RhPt2Ge2 in P-3m1 | r²SCAN | E_form: -0.30 eV/atom
Hf3NbCN3 in P3m1 | r²SCAN | e-ph resistivity at room temperature (I ∥ ab): 86.42 micro-ohm cm | phonon-limited resistivity along the c axis at room temperature: 36.94 micro-ohm cm | electron-phonon coupling strength λ: 0.498 | electronic MFP λe (T = 300 K): 4.466 nm
BaIrCl6 in R-3m | r²SCAN | E_form: -1.47 eV/atom
BaIrGeO6 in P312 | HSE06 (remark: not the ground state) | lowest ω_opt(Γ) (< 0 if imaginary): 86.52 1/cm
indium(III) telluride (In2Te3) in I4_1md | MS-B86bl | V/N: 44.3 Å3/atom [experiment: In2Te3 (F-43m): volume 35.18 Å³/atom (diffraction)]
Mn3Pt2 in P4/mmm | PET-OMat-S (machine-learned potential) (remark: not the ground state) | G_VRH: 57.11 GPa | modulus of elasticity (Hill average): 152.3 GPa | elastic stiffness coefficient c11: 229.2 GPa | elastic stiffness coefficient c12: 71.23 GPa | elastic stiffness coefficient c13: 146.1 GPa | elastic stiffness coefficient c33: 208.7 GPa
SnBi4S7 in P-3m1 | LDA (VWN) | calculated direct band gap: 0.576 eV
Be2CuGaSe4 in I-42m | PBEsol+D3(BJ) | electron effective mass m*: 0.40 m_e
ScGaAl2N4 in P3m1 | GGA-PBEsol | electron effective mass m*: 0.93 m_e
AlB2-type VB2 in P6/mmm, +1.5% uniaxial strain along [0001] | GGA-PBEsol (remark: without LO-TO splitting) | highest optical phonon frequency at Γ: 955 1/cm
Sc2NiZn in Fm-3m | r2SCAN+rVV10 | electronic DOS in a window of about ±0.2 eV centered on the Fermi energy: 0.623 states/eV per atom | mean carrier speed at the Fermi energy: 4.673 10⁵ m/s
LuZnPO in R-3m, -2.4% uniaxial strain along [1-100] | GGA-PBEsol | elastic strain energy: 4.635 meV/atom | applied uniaxial stress (σ > 0 for tension): -4.011 GPa
Mo2CuAl in I4/mmm | PET-OMAD-S (machine-learned potential) (remark: doubtful: the cell is unstable against strain in DFT) | elastic stiffness coefficient c11: 228.1 GPa | elastic stiffness coefficient c12: 289.5 GPa | elastic stiffness coefficient c13: 115.1 GPa | elastic stiffness coefficient c33: 293.5 GPa | elastic stiffness coefficient c44: 108.6 GPa
SrMgCu2Si2 in P-3m1 | HSE06 | V/N: 18.5 Å3/atom
cesium tellurate (Cs2TeO4) in I-42m | r²SCAN | E_form: -1.47 eV/atom
Mg4RhAg in P4/mmm | r²SCAN | ρλ along the c-axis: 16.98 10⁻¹⁶ Ω m²
NbAu5 in Cmmm, -2.4% uniaxial strain along [001] | HSE06 | calculated Eg: 0.00 eV
Ca2IrInN in P4/mmm | PET-OMat-S (machine-learned potential) | lowest ω_opt(Γ) (< 0 if imaginary): 17.58 1/cm
Cu2ZnSnSe3S in Cm | HSE03 | calculated Eg: 0.61 eV [experiment: Cu2ZnSn(S0.25Se0.75)4 (alloy, kesterite, I-4): optical gap 1.1 eV (film, solar cell absorber, S/(S+Se) ratio by EDS, external quantum efficiency)]
BaWO3 in Pm-3m | MS0 | V/N: 13.3 Å3/atom
V3Si5Ge in C2 | r²SCAN | electronic DOS in a window of about ±0.4 eV centered on the Fermi energy: 0.445 states/eV per atom | highest Gamma-point phonon wavenumber of the calculated cell: 427.3 1/cm | energy relative to the composition-weighted average of VGe2 and VSi2 in their P6222 forms: 17.99 meV/atom
MnPbSeTe in P4mm | HISS (remark: not the ground state) | net magnetic moment μ: 1.25 μB per atom
AuAg4Sb in P2/m | r²SCAN | V/N: 18.7 Å3/atom
BaCaLaNbO6 in Cm | r²SCAN | E_form: -3.26 eV/atom